| formula | space group | case | theory | remark | volume [Å³/atom] | expt. |
|---|---|---|---|---|---|---|
| SrTaP<sub>2</sub>O<sub>8</sub> | C2/m | - | HSE | - | 13.8 | - |
| Ga<sub>4</sub>Sb<sub>3</sub>P | P-43m | uniaxially strained by -4.5% along [111] | LAK | - | 27.2 | - |
| K<sub>3</sub>NaCl<sub>4</sub> | Cmmm | - | r²SCAN+D4 | - | 28.6 | - |
| Lu2HfC2 | Immm | - | rev-vdW-DF2 | - | 16.4 | - |
| MgTe | F-43m | - | SevenNet-0 (machine-learned potential) | - | 34.5 | MgTe (P63mc): volume 32.42 Å³/atom (diffraction) |
| SnSi3 | C2/m | - | r²SCAN0 | - | 23.1 | - |
| MgWSe<sub>4</sub> | P2/c | - | vdW-DF2 | - | 25.9 | - |
| MoOBr<sub>2</sub>I<sub>2</sub> | C2/m | (001) biaxial strain, ε = -0.75% | r²SCAN+rVV10 | - | 27.5 | - |
| TiTaMo2Ge2 | P4mm | - | MS-B86bl | - | 16.0 | - |
| CsLiCdS<sub>2</sub> | I-4m2 | - | r²SCAN | - | 26.0 | - |
| Ca<sub>2</sub>ZnO<sub>2</sub>ClBr | I4mm | - | GAM | - | 19.3 | - |
| Ba<sub>4</sub>O<sub>3</sub>F<sub>2</sub> | C2/m | - | r²SCAN+D4 | - | 23.3 | - |
| HfPt<sub>2</sub>Te<sub>6</sub> | R-3 | - | rVV10 | - | 29.3 | - |
| Mo<sub>2</sub>WSe<sub>6</sub> | Cm | under 1.5 GPa | rVV10 | - | 20.7 | - |
| Ba<sub>2</sub>V<sub>2</sub>Se<sub>2</sub>OF<sub>2</sub> | I4/mmm | uniaxially strained by -1.5% along [100] | r²SCAN+D3(BJ) | not the ground state | 19.0 | - |
| AgZn<sub>3</sub>InS<sub>5</sub> | P1 | under 2 GPa | PET-OMat-S (machine-learned potential) | - | 21.4 | - |
| GaAlTeS | P3m1 | - | r²SCAN+D3(BJ) | - | 25.9 | - |
| Au<sub>3</sub>Ge | Pm-3m | - | r²SCAN+D3(BJ)+SOC | - | 17.3 | - |
| Sn<sub>2</sub>Si<sub>3</sub>C<sub>4</sub>Ge | P3m1 | uniaxially strained by +1% along [11-20] | r²SCAN | - | 14.6 | - |
| Zn3S2Se | I-4m2 | - | BLYP+D3(BJ) | - | 21.0 | - |
| BaAl2Sn2 | I4/mmm | - | TM | - | 26.5 | - |
| AlB4P3As2 | R3m | at 3 GPa | GGA-PBEsol | - | 13.6 | - |
| Cd6SSe4Te | P3m1 | - | r²SCAN+rVV10 | - | 28.8 | - |
| HfSiO4 | P63mc | - | r²SCAN | - | 22.9 | HfSiO4 (I41/amd): volume 10.73 Å³/atom (diffraction) |
| ZnSnTe2 | R-3m | - | LDA | - | 26.1 | - |
| Hg<sub>5</sub>Cu | P4/mmm | - | r²SCAN | - | 22.5 | - |
| AuIrS<sub>2</sub> | R-3m | uniaxially strained by -2% along [0001] | r²SCAN | - | 19.2 | - |
| Sc2SnSe2S2 | Cm | - | LDA | - | 23.4 | - |
| LaAuZn2Ga | F222 | - | SevenNet-0 (machine-learned potential) | - | 20.4 | - |
| MgPb<sub>2</sub>SnSe<sub>4</sub> | C2/m | under 3 GPa | GGA-PBEsol | - | 24.7 | - |
| LaInSe<sub>2</sub> | Amm2 | - | r²SCAN | - | 26.6 | - |
| AlBN2 | R3m | at 3 GPa | GGA-PBEsol | - | 8.1 | - |